Calculations on K3S4Ta (Pnma, no. 62) with r²SCAN+rVV10 yield a formation energy per atom of -1.5 eV per atom.
Calculations on inverse trirutile Cr2O6W with DFT (PBE) yield a formation energy per atom of -2.0 eV per atom.
With HSE06+D3, we obtain for OSZr (P3m1, no. 156) a formation energy per atom of -2.5 eV per atom.
Calculations on CoNiSb2 (P-3m1, no. 164) with r²SCAN+rVV10 yield a formation energy per atom of -0.2 eV per atom.
Calculations on As2Cs2Pd (Cmcm, no. 63) (spin polarisation off) with r²SCAN+rVV10 yield a formation energy per atom of -0.7 eV per atom.
With r2SCAN meta-GGA, we obtain for Li4O8Sn3 (C2/m, no. 12) a formation energy per atom of -1.9 eV per atom.
Calculations on Fe3HZn (Pm-3m, no. 221) with r2SCAN meta-GGA yield a formation energy per atom of 0.0 eV per atom.
With DFT (PBE), we obtain for LiO3Sb (R3c, no. 161) a formation energy per atom of -1.6 eV per atom.
Calculations on Br3C2O4Sc (C2/m, no. 12) with r²SCAN+rVV10 yield a formation energy per atom of -1.5 eV per atom.
With r²SCAN+U, we obtain for Cl6Li3Mn (C2/m, no. 12) a formation energy per atom of -1.7 eV per atom.
Calculations on montroseite HO2V with r²SCAN+rVV10 yield a formation energy per atom of -2.1 eV per atom.
Calculations on Cl7TlY2 (Cmmm, no. 65) with HSE06 hybrid DFT yield a formation energy per atom of -2.2 eV per atom.
With r2SCAN meta-GGA, we obtain for Mn3Ir3BeGe2 (P-62m) a formation energy per atom of -0.5 eV per atom.
Calculations on KO3Pd (R-3, no. 148) with r2SCAN meta-GGA yield a formation energy per atom of -0.7 eV per atom.
Calculations on Na3GaH6 (Cc) with r2SCAN meta-GGA yield a formation energy per atom of -0.2 eV per atom.
When AuCd (Pm-3m) is measured, the formation enthalpy is -37.8 kJ/mol. Calculations on AuCd (P2_13, no. 198) with r2SCAN meta-GGA yield a formation energy per atom of -0.2 eV per atom.